Computed values

Pt1 Se2, ultrathin sheet
functional: HSE06
VBM depth below vacuum: 6.15 eV

I6 In1 Tl5, ultrathin sheet
functional: HSE06
remark: doubtful
VBM depth below vacuum: 5.34 eV

Hf3 S12 Zr1, ultrathin sheet
functional: PBEsol
VBM depth below vacuum: 5.91 eV

zinc-blende InSb (F-43m), (110) surface, 9.2 Å film
functional: WC
VBM depth below vacuum: 4.47 eV
measured: ionisation energy = 4.77 eV (single crystal, (110) face, 300 K, p-type, 5e14 cm-3, photoelectric emission)

monoclinic Hg1 Te6 Zn5 (Cm), (010) surface, 13.0 Å film
functional: PBEsol
VBM depth below vacuum: 5.08 eV

InGaAl2Sb4 (Cm), (010) surface, 8.8 Å film
functional: r2SCAN
VBM depth below vacuum: 4.95 eV

orthorhombic Ge1 Se2 Sn1 (Pmc2_1), ultrathin sheet, 3 layers
functional: LDA
remark: doubtful
VBM depth below vacuum: 4.76 eV

rock salt MgSe, (001) surface, 10.9 Å film
functional: HSE06@PBE
VBM depth below vacuum: 5.92 eV

Hf4 S10 Zr1, ultrathin sheet
functional: TPSS
VBM depth below vacuum: 6.40 eV

YSc2In2N5 (Imm2), (010) surface, 4.6 Å film
functional: LDA
VBM depth below vacuum: 4.22 eV

CuPt-ordered InAlP2 (R3m), (11-20) surface, 6.0 Å film
functional: PBE
VBM depth below vacuum: 5.46 eV

alpha-quartz GeO2, (0001) surface, 19.0 Å film
functional: PBE
VBM depth below vacuum: 8.37 eV

zinc blende BP (F-43m), (110) surface, 19.2 Å film
functional: PBE+D3(BJ)
VBM depth below vacuum: 5.46 eV

rhombohedral Cd1 Pb1 Se1 Te1 (R3m), (11-20) surface, 8.7 Å film
functional: PBE
VBM depth below vacuum: 5.11 eV

trigonal Ge5 Si1 (P3m1), (11-20) surface, 8.1 Å film, hydrogen-capped
functional: r2SCAN
VBM depth below vacuum: 4.68 eV

Ge1 Mg2, thin film exposing the (111) face, about 11 Å thick
functional: PBE
VBM depth below vacuum: 3.30 eV

hexagonal N1 Na1 Sn1 (P6_3mc), (11-20) surface, 10.0 Å film
functional: PBEsol
VBM depth below vacuum: 3.49 eV

rock salt KCl, (001) surface, 15.6 Å film
functional: LDA
VBM depth below vacuum: 6.45 eV
measured: KCl (Fm-3m): ionisation energy = 8.72 eV (photoelectric threshold)

trigonal Cd2 Se1 Te1 (P3m1), (11-20) surface, 8.9 Å film
functional: SCAN
VBM depth below vacuum: 5.81 eV

monoclinic Hf1 Li2 O3 (C2/m), (100) surface, 9.3 Å film
functional: PBEsol
VBM depth below vacuum: 6.01 eV

monoclinic I1 Li1 O1 Pb1 (C2/m), (010) surface, 10.1 Å film
functional: PBE
VBM depth below vacuum: 5.70 eV

Ga2 O3, thin film exposing the (100) face, about 12 Å thick
functional: PBEsol+D3(BJ)
VBM depth below vacuum: 7.08 eV

orthorhombic Sb2 Se3 (Pnma), ultrathin sheet, 1 layer
functional: LDA
VBM depth below vacuum: 5.30 eV
measured: Sb2 Se3 (orthorhombic, Pbnm setting, Pnma): ionisation energy = 5.13 eV ((100) face, XPS valence band edge and secondary electron cut-off)

rhombohedral Al1 Ga1 O3 (R3m), ultrathin sheet, 1 layer
functional: HSE06+D3(BJ)
remark: doubtful
VBM depth below vacuum: 9.62 eV